At the MACE-MPA-0 (machine-learned potential) level, Al2 Nb1 Ti1 (Cmmm) (remark: without LO-TO splitting) shows a maximum zone-center phonon frequency (no LO-TO splitting) of 286 1/cm. At the PBEsol level, NiAg (R-3m) (remark: doubtful) shows a density of states within about 0.2 eV of the Fermi energy of 1.020 states/eV per atom. According to LDA, Si2 Ti1 V1 (Cmmm) has a mean atomic volume of 13.1 Å³/atom. According to AM05, rock-salt ZnO has a mean atomic volume of 9.7 Å³/atom. In the lab, ZnO (P63mc) shows a volume of 11.90 Å³/atom (293 K, diffraction).